Calculated properties

Formula & Symmetry & System & Functional & Remark & Result & expt. \\
\hline
gallium bismuth oxide GaBiO$_{3}$ & R3c & - & MACE-MPA-0 (machine-learned potential) & - & highest Gamma-point phonon wavenumber of the calculated cell 613.9 1/cm & - \\
cobalt platinum nickel silicide CoPtNi$_{2}$Si$_{4}$ & P2$_{1}$/m & - & DFT-PBE & - & ΔH$_{f}$ -0.56 eV atom⁻¹ & - \\
hcp Sr & - & (10$\bar{1}$0)-oriented surface, 10.8-Å-thick slab & DFT (r2SCAN) & - & mean NN distance 4.222 Å; distance between the top and bottom atomic planes of the slab 8.549 Å; shortest interatomic contact 4.196 Å & - \\
Ge$_{2}$PBr & Pmn2$_{1}$ & - & rSCAN & - & directionally averaged hole effective mass (harmonic mean) 0.429 m0 & - \\
BaCd$_{2}$CTe & P3m1 & (11$\bar{2}$0)-oriented surface, 4.4-Å-thick slab & DFT-PBE & - & mean NN distance 2.512 Å; distance between the top and bottom atomic planes of the slab 2.650 Å; shortest interatomic contact 2.211 Å & - \\
tin germanide SnGe & Pmma & point defect $\mathrm{V_{Ge}}^{0}$, supercell of 32 atoms & DFT (r2SCAN) & - & density of states N(E) averaged over approximately E$_{F}$ ± 0.4 eV 0.271 states/eV per atom & - \\
Zr-In-Ga compound Zr$_{4}$InGa & P$\bar{6}$m2 & - & DFT-PBEsol & - & density of states N(E) averaged over approximately E$_{F}$ ± 0.4 eV 0.954 states/eV per atom & - \\
molybdenum carbide Mo$_{6}$C$_{5}$ & C2/m & - & DFT (r2SCAN) & - & shortest interatomic contact 1.976 Å & - \\
zirconium tantalum carbide Zr$_{2}$Ta$_{5}$C$_{7}$ & C2/m & point defect $\mathrm{P_{C}}$ (site 3 of 4), 1 out of 21 & DFT-PBE & - & energy of substitution 1.44 eV & - \\
gallium nitride GaN & - & (10$\bar{1}$0)-oriented surface, 8.3-Å-thick slab & HSE06@PBE & - & ionisation energy 6.53 eV & GaN (P63mc): ionisation energy = 7.5 eV (p-type; sum of electron affinity and band gap) \\
N-melilite La$_{2}$Si$_{3}$N$_{4}$O$_{3}$ & - & (100)-oriented surface, 7.8-Å-thick slab & WC & - & E$_{vac}$ − E$_{CBM}$ 2.16 eV & - \\
tetragonal LaVO$_{4}$ & I4$_{1}$/amd & (100)-oriented surface, 11.3-Å-thick slab & hybrid DFT (HSE06) & - & calculated E$_{g}$ 4.34 eV & bulk LaVO4 (monoclinic monazite, P21/c): band gap = 3.5 eV (powder) \\
Mg-Y-Ru compound MgYRu & Cmcm & (010)-oriented surface, 9.1-Å-thick slab & DFT-PBEsol & - & mean NN distance 2.749 Å; distance between the top and bottom atomic planes of the slab 7.780 Å; shortest interatomic contact 2.517 Å & - \\
hcp Co & P6$_{3}$/mmc & point defect $\mathrm{Ag_{Co}}$, biaxial ε$_{∥}$ = -1.2% on (0001), 6.25% Ag & DFT (LDA) & - & density of states N(E) averaged over approximately E$_{F}$ ± 0.4 eV 1.073 states/eV per atom; spin polarization P close to the Fermi level -38.02 %; total spin moment per cell 22.93 μB; largest local spin magnetic moment μ$_{spin}$ 1.576 μB & - \\
Nb$_{2}$AsP & Imm2 & - & DFT-PBEsol & - & bulk modulus K 190 GPa & - \\
calcium copper phosphide CaCuP & P6$_{3}$/mmc & - & DFT (r2SCAN) & - & density of states N(E) averaged over approximately E$_{F}$ ± 0.2 eV 0.106 states/eV per atom & - \\
ZrO2 & Pca21 & (100) surface, 5.3 Å film & RPBE & doubtful: the cells may differ in a second way, such as a distortion that only some of them made, so their differences needn't come from the stated change & E$_{vac}$ − E$_{CBM}$ 3.21 eV & ZrO2 (phase not stated): electron affinity = 2.5 eV \\
V & Im$\bar{3}$m & - & revPBE & - & density of states N(E) averaged over approximately E$_{F}$ ± 0.2 eV 1.708 states/eV per atom; avg. Fermi velocity v$_{F}$ 4.079 10⁵ m/s & - \\
titanium tin selenide TiSnSe$_{4}$ & - & freestanding sheet & DFT (r2SCAN) & - & work function Φ 5.86 eV & - \\
B1 MnO & - & (001)-oriented surface, 13.3-Å-thick slab & DFT (LDA) & not the ground state & total magnetic moment per atom 2.44 Bohr magnetons per atom & - \\
InAl2N3 & Cm & - & HSE06@PBE & - & calculated width of the largest electronic gap close to E$_{F}$ 2.971 eV; calculated E$_{gap}$ (HOMO-LUMO) 2.971 eV & - \\
YTaO4 & C2/m & Hf substituting for Ta, 16.7% Hf & DFT-PBE & - & lattice parameter a 13.61 Å; cell parameter along the b axis 4.018 Å; unit cell dimension c 7.179 Å; avg. dopant–NN distance (6 neighbors) 2.089 Å; relative change in volume per atom 1.018 % & - \\
hexagonal NiSe & - & - & DFT (LDA) & doubtful: it includes the strain energy of another functional's geometry & ΔH$_{f}$ -0.20 eV atom⁻¹ & NiSe (phase not stated): formation enthalpy = -14.1 kcal/mol (298 K) \\
Ti$_{3}$Nb$_{2}$CN$_{4}$ & Cm & point defect $\mathrm{V_{N}}^{0}$ (site 4 of 4), 30-atom simulation cell, with respect to the elemental phases & DFT-PBEsol & - & formation enthalpy 2.44 eV & - \\
In2Ga4SeS5 & - & Zn substituting for Ga (site 1 of 4) in a sheet, 1 in 12 & DFT-PBE & - & lattice parameter a 3.768 Å; cell parameter along the b axis 19.62 Å; geometric thickness (center to center of the outermost atoms) 5.205 Å; avg. dopant–NN distance (4 neighbors) 2.466 Å; relative variation of the area per atom 0.797 % & - \\
HfSnS2Se2 & P2/m & - & r2SCAN+D3(BJ) & - & cell volume per atom 24.5 Å3/atom & - \\
Al12Mo2WTi & P-1 & - & DFT-PBEsol & doubtful: it includes the strain energy of another functional's geometry & energy relative to the composition-weighted average of TiMoAl$_{6}$ and WMoAl$_{6}$ in their C2/m forms -15.76 meV/atom & - \\
AuPdSn2 & P-3m1 & (11-20) surface, 4.2 Å film & DFT-PBE & - & work function Φ 4.16 eV & - \\
Ru-Al compound RuAl$_{2}$ & Fddd & point defect $\mathrm{O_{i}}^{0}$, Ru-rich case, periodic cell with 24 atoms & SevenNet-0 (machine-learned potential) & doubtful & formation enthalpy -1.57 eV & - \\
BiSbN$_{2}$F$_{2}$ & C2/c & point defect $\mathrm{Bi_{Sb}}^{0}$, 24-atom simulation cell, with respect to the elemental phases & DFT (r2SCAN) & doubtful: it includes the strain energy of another functional's geometry & formation enthalpy 2.02 eV & - \\
corundum-type In$_{2}$O$_{3}$ & R$\bar{3}$c & point defect $\mathrm{H_{i}}^{0}$, O-rich case, periodic cell with 40 atoms & DFT (r2SCAN) & - & formation enthalpy 1.00 eV & - \\
tungsten ruthenium nitride WRuN & P4/nmm & (100)-oriented surface, 7.0-Å-thick slab & DFT-PBEsol & - & work function Φ 4.66 eV & - \\